[r²SCAN] BaMgAsF (P4/nmm): mean atomic volume = 23.2 Å³ per atom
[MS-PBEl] CuPS (Pnma): average DOS within approximately ±0.4 eV of the Fermi level = 0.068 states/eV per atom
[HSE06] ScGaAlN3 (P63mc), neutral Al monovacancy, simulation box of 36 atoms: computed largest eigenvalue gap in the neighborhood of the Fermi level = 1.788 eV, computed electronic gap between occupied and empty levels = 0.315 eV, total spin magnetic moment of the cell = 3 μB, largest local spin magnetic moment μ_spin = 0.581 μB
[HSE06] HfZrNb2N4 (P3m1), neutral Hf monovacancy, 32-atom host supercell, chemical potentials taken from the elemental phases (remark: doubtful: it includes the strain energy of another functional's geometry): E_form = 3.14 eV
[r²SCAN] A15 Ta3Au (Pm-3n), Ge substituting for Au, 1 in 8: a = 5.208 Å, mean dopant-site bond length (CN = 12) = 2.836 Å, per-atom volume change ΔV/V_0 = -0.460 %
[PBEsol] Ti2PtPd (Cmmm): average DOS within approximately ±0.4 eV of the Fermi level = 1.064 states/eV per atom
[PBEsol] TaRh3, (111) film, roughly 11 Å in thickness, outermost Rh sites occupied by Co: average DOS within approximately ±0.2 eV of the Fermi level = 1.036 states/eV per atom, spin polarization near the Fermi level = -37.66 %, largest local spin magnetic moment μ_spin = 1.252 μB
[PBEsol] Pt8NaNi23 (P4/mmm): average DOS within approximately ±0.4 eV of the Fermi level = 1.460 states/eV per atom, spin polarization near the Fermi level = -50.48 %, largest local spin magnetic moment μ_spin = 0.825 μB
[HSE06] Sc2GeO5 (C2/c): a = 10.91 Å, b-axis lattice constant = 10.48 Å, c-axis lattice parameter = 10.65 Å
[PBEsol] Rb2TlInO4 (P2/m), neutral Rb monovacancy (site 2 of 2), simulation box of 32 atoms: computed largest eigenvalue gap in the neighborhood of the Fermi level = 1.233 eV, computed electronic gap between occupied and empty levels = 0.000 eV
[HSE06] zirconium titanate (ZrTiO4) (C2/m), (001) surface plane, d_slab = 7.2 Å: computed minimum vertical band gap = 4.648 eV; vs measured: bulk ZrTiO4 (alloy, Pbcn): band gap 3.65 eV (diffuse reflectance at room temperature)
[PBEsol] Mg2Rh6C (111) (Fm-3m), d_slab = 13.6 Å: workfunction = 4.81 eV
[PET-OMat-S (machine-learned potential)] KNa2P (110) (Fm-3m), d_slab = 5.1 Å: surface energy γ = 0.20 J m-2
[r²SCAN] AgNCO (R-3), neutral antisite C on the N sublattice, 24-atom host supercell, chemical potentials taken from the elemental phases: E_form = 0.35 eV
[HISS] Ti4WAl2C3 (R3m): average DOS within approximately ±0.4 eV of the Fermi level = 0.242 states/eV per atom
[PBEsol] MnSnPb (Ima2): magnetic moment per atom = 0.84 μ_B/atom
[HSE06] Mg2Au4CuSn (R-3m), neutral antisite Mg on the Sn sublattice, simulation box of 32 atoms: average DOS within approximately ±0.4 eV of the Fermi level = 0.235 states/eV per atom
[HSE06] Pt5PdGe2Si (010) (Amm2), d_slab = 5.7 Å (remark: doubtful: it includes the strain energy of another functional's geometry): surface energy γ = 1.52 J m-2
[r²SCAN] Nb2O2F3 (001) (C2/c), d_slab = 8.1 Å: average DOS within approximately ±0.2 eV of the Fermi level = 0.406 states/eV per atom
[HISS] Sr2NiPt5Ga8 (Cm), pair in the middle configuration: average DOS within approximately ±0.4 eV of the Fermi level = 0.322 states/eV per atom
[r²SCAN] Cu4Zn3 (R-3), Cd substitutional on Zn, 1/12 substitution: a = 10.95 Å, c-axis lattice parameter = 5.068 Å, mean dopant-site bond length (CN = 8) = 2.658 Å, per-atom volume change ΔV/V_0 = 1.987 %
[optPBE-vdW] MnSe2O5 (C2/c): largest local spin magnetic moment μ_spin = 4.488 μB
[r2SCAN+D3(BJ)] C3NH5Br (P-1), sheet, 1-layer slab: EA = 2.91 eV
[LDA] Ba8CuGa2 (110) (C2/m), d_slab = 10.8 Å: computed band-gap energy = 0.00 eV
[r²SCAN] Sc3Au2Cu (P4/mmm), (110) surface, 11.7 Å film: computed band-gap energy = 0.00 eV
[r²SCAN] Pt2Cu3Zn3 (Pmmm), neutral Cu monovacancy (next to 2 Cu, 4 Pt and 6 Zn), simulation box of 32 atoms: mean radial displacement of the defect's first coordination shell (positive outward) = -0.026 Å, maximum host-atom displacement = 0.084 Å
[PBEsol+DMFT] Sc3Zr3MnSb2 (P-62m), Re substitutional on Mn, doped with 16.7% rhenium: largest persistent d-electron local moment in the paramagnet = 1.445 μB, maximum instantaneous local moment of a d shell = 2.459 μB
[r²SCAN] Zr4NbZn5 (110) (P4/mmm), d_slab = 9.5 Å: surface energy γ = 1.74 J m-2
[LDA] PbI2 (P3m1), sheet, 1 layer (remark: doubtful: it includes the strain energy of another functional's geometry): ΔH_f = -0.88 eV per atom
[SOGGA] Mn2CoGe (P4/mmm), As substitutional on Ge, 1/8 substitution: average DOS within approximately ±0.4 eV of the Fermi level = 0.896 states/eV per atom, spin polarization near the Fermi level = -11.02 %, total spin magnetic moment of the cell = 40.34 μB, largest local spin magnetic moment μ_spin = 2.191 μB
[TM] Zr3SiO (Cmcm), Pb substitutional on Zr (site 2 of 2), doped with 8.33% lead: average DOS within approximately ±0.4 eV of the Fermi level = 0.509 states/eV per atom
[HSEsol] CdSn3Se4 (R-3m), neutral Se vacancy (next to 3 Cd and 3 Sn), 32-atom cell: computed electronic gap between occupied and empty levels = 0.054 eV